First-principles data

QSGW gives SrCa<sub>5</sub>O<sub>6</sub> (C2/m) (-1.5% (001) biaxial strain) a calculated minimum vertical band gap of 7.529 eV. r²SCAN predicts that Ga<sub>5</sub>N<sub>4</sub> (R-3m) has an average DOS within approximately ±0.2 eV of the Fermi level of 0.047 states/eV per atom. HSE06 gives BiSb<sub>3</sub>In<sub>4</sub>O<sub>12</sub> (Pm) a CBM effective mass of 0.66 m₀. GGA-PBEsol predicts that CdInAsS (R3m) has a bulk modulus of 57 GPa. r²SCAN gives HfPdCuGa (F-43m) a calculated bandgap energy of 0.00 eV. LDA gives Sc<sub>2</sub>RuIn (P4/mmm) (at 1 GPa) a calculated bandgap energy of 0.00 eV. WC gives MgNiCuZn (F-43m) (at 7.5 GPa) an average DOS within approximately ±0.2 eV of the Fermi level of 0.393 states/eV per atom and a mean Fermi velocity ⟨v<sub>F</sub>⟩ of 8.159 10⁵ m/s. WC gives Mg<sub>2</sub>HgZnS<sub>4</sub> (P3m1) (at 1 GPa) a calculated bandgap energy of 1.14 eV. r²SCAN gives Cs<sub>3</sub>RbPd<sub>2</sub>Te<sub>4</sub> (C2) (at 4 GPa) (remark: doubtful) a one-third of the trace of the high-frequency dielectric tensor of 6.984 and a static refractive index n(0) averaged over directions of 2.643. r2SCAN+D3(BJ)-ATM gives GaAlS<sub>2</sub>Se (Cm) (+1% (100) biaxial strain) a calculated minimum vertical band gap of 2.495 eV. r²SCAN predicts that BAl4As4Sb (Imm2) has a V/N of 22.2 Å³ per atom. GGA-PBEsol predicts that K<sub>2</sub>In<sub>2</sub>SiGe<sub>3</sub>O<sub>12</sub> (P1) has a formation energy per atom of -1.94 eV/atom. r²SCAN predicts that Y<sub>2</sub>ZrZn (P4mm) (constrained to the Sc<sub>2</sub>ZrZn lattice) (remark: doubtful) has a ρ(300 K) of 122.9 μΩ cm. Experiment gives PbTiO3 (P4mm) a Debye temperature of 337 K (polycrystal, calorimetric, specific heat). r²SCAN gives PbTiO<sub>3</sub> (lead titanium oxide) (P2<sub>1</sub>/m) an elastic Debye temperature θ<sub>D</sub> of 306.8 K. r²SCAN predicts that RbHg<sub>2</sub>InSe<sub>4</sub> (I222) has a formation energy per atom of -0.70 eV/atom. GGA-PBEsol gives ScZrPd<sub>6</sub> (P4/mmm) a formation energy per atom of -0.88 eV/atom.